DFT results

| compound | space group | case | expt. | method | remark | result |
|---|---|---|---|---|---|---|
| TaNbC2 | P4/mmm | (110) surface, 4.4 Å film | - | r2SCAN | doubtful | density of states within about 0.2 eV of the Fermi level 0.366 states/eV per atom |
| rhombohedral B₆N₅P | R3 | - | - | HSE06@PBE | - | calculated widest gap near the Fermi level 4.875 eV; calculated gap between filled and empty levels 4.875 eV |
| monoclinic ordered Sc₀.₅Al₀.₅N | C2/m | aluminum-site gallium (Ga_{Al}), +1% biaxial strain in the (001) plane (cubic {311}), 1 in 8 substituted | - | PET-MAD-S 1.6 (machine-learned potential) | - | substitution energy 2.28 eV |
| Sc2GaN3 | I4/mmm | - | - | PBEsol | - | electron effective mass 0.23 electron masses |
| CuAl7 | C2/m | neutral Cu vacancy, 32-atom cell, Al-rich | - | optB88-vdW | doubtful: it includes the strain energy of another functional's geometry | formation energy 0.39 eV |
| L11 CoPt | R-3m | (11-20) surface, 9.3 Å film | - | PBEsol | - | work function 4.82 eV |
| NbP | Fdd2 | under +0.75% of biaxial strain in the (110) plane | - | PBEsol | - | lattice constant a 4.676 Å; lattice constant b 4.726 Å; lattice constant c 11.39 Å |
| (100) tetragonal Sc₂Ni₂Sn surface | P4/mbm | 10.7 Å thick film | - | PBE | - | work function 3.26 eV |
| cubic Li₄Al₃GaC₄ | P4̄3m | - | - | r2SCAN+D3(BJ) | - | volume 9.8 Å³ per atom |
| rhombohedral K₄ZnP₂ | R3̄m | neutral zinc vacancy (V_{Zn}), 28-atom cell, chemical potentials of the pure elements | - | PBEsol | doubtful: it includes the strain energy of another functional's geometry | formation energy 1.64 eV |
| trigonal ZrSSe | P3m1 | - | ZrSSe (P-3m1): band gap = 1.46 eV (single crystal, n-type, approximate) | PBEsol | - | calculated widest gap near the Fermi level 0.346 eV; calculated gap between filled and empty levels 0.346 eV |
| (010) orthorhombic GaAl₂Sb₃ surface | Imm2 | 19.6 Å thick film | - | HSE06@PBE | - | calculated band gap 1.16 eV |
| (112̄0) trigonal CuInO₂ surface | P3m1 | 6.9 Å thick film | - | PET-OMat-S (machine-learned potential) | - | surface energy 0.50 J/m² |
| orthorhombic ordered Cd₀.₈Hg₀.₂Te | Imm2 | - | - | PET-OMat-S (machine-learned potential) | - | shear modulus (Hill average) 12.83 GPa; Young's modulus (Hill average) 34.17 GPa; Poisson's ratio (Hill average) 0.331; longitudinal speed of sound in a polycrystal 2.945 km/s; transverse speed of sound in a polycrystal 1.480 km/s; elastic Debye temperature 148.9 K |
| trigonal NbSnS₄ | P3̄m1 | tin-site gallium (Ga_{Sn}), sublattice concentration 1/4 | - | PBE+D3(BJ) | - | density of states within about 0.4 eV of the Fermi level 0.436 states/eV per atom |
| (100) monoclinic WAs₂ surface | C2/m | 16.0 Å thick film | - | revPBE | - | calculated band gap 0.00 eV |
| hexagonal Mg₃Au | P6₃/mmc | - | - | PET-OMAD-S (machine-learned potential) | - | formation energy -0.39 eV per atom |
| (010) monoclinic YTaO₄ surface | P2/c | 16.1 Å thick film | bulk YTaO4 (C2/c): band gap = 5.0 eV (transmittance) | LDA | - | calculated smallest direct gap 4.266 eV |
| (001) monoclinic CoNiAl₂ surface | P2₁ | 13.7 Å thick film | - | PBEsol | - | mean distance to the nearest neighbour 2.373 Å; distance between the film's outermost nuclei 12.94 Å; shortest distance between two atoms 2.317 Å |
| Li | - | (0001) slab, around 10 Å in thickness | - | PBEsol | - | lattice constant a 3.053 Å; mean distance to the nearest neighbour 2.983 Å; height between the outermost atoms 7.260 Å |
| InGaAl3As5 | Imm2 | - | - | PBEsol | without LO-TO splitting | highest zone-center phonon 375 cm⁻¹ |
| (110) zinc-blende GaAs surface | F4̄3m | 6.1 Å thick film | ionisation energy = 5.47 eV ((110) face) | HSE06@PBE | - | ionization energy 5.37 eV |
| (001) monoclinic CoPdSi₂ surface | P2₁ | 9.3 Å thick film | - | PBE | - | density of states within about 0.2 eV of the Fermi level 0.589 states/eV per atom |
| As | Cmce | sheet, 2 layers | - | PBE+D3(BJ) | - | electron affinity 4.10 eV |